First-principles data

Q: What does DFT-PBEsol give for In6AlP4As3 (space group R3m) (+0.5% uniaxial strain along [0001])?
A: The volume is 25.9 Å³/atom.

Q: What does DFT-PBEsol give for MoTi2HfN4 (space group P3m1, #156) (pressure: 1.5 GPa)?
A: The volume is 9.9 Å³/atom.

Q: What does DFT (r2SCAN) give for Zr3TiO8 (space group Amm2)?
A: The volume is 11.0 Å³/atom.

Experiment gives unstrained In (I4/mmm) a volume of 26.14 Å³/atom (diffraction).
Task: estimate the DFT-PBEsol result for indium metal (space group I-43d, #220) ((001) in-plane biaxial strain of -1%).
Answer: volume 25.5 Å³/atom

Q: What does MACE-MPA-0 (machine-learned potential) give for Ge13Si3 (space group Cm)?
A: The volume is 22.9 Å³/atom.

In the lab, unstrained LuFe2O4 (R-3m) shows a volume of 12.34 Å³/atom (diffraction).
Task: estimate the DFT-PBE result for LuFe2O4 (space group C2/m) (-1% biaxial strain in the (001) plane).
Answer: volume 12.1 Å³/atom

Task: estimate the DFT-PBE result for ordered Ge0.25Si0.75 (space group Fmm2, #42).
Answer: volume 22.4 Å³/atom

Q: What does DFT (r2SCAN) give for ScNa3As2 (space group Cmmm, #65) (pressure: 2 GPa)?
A: The volume is 27.9 Å³/atom.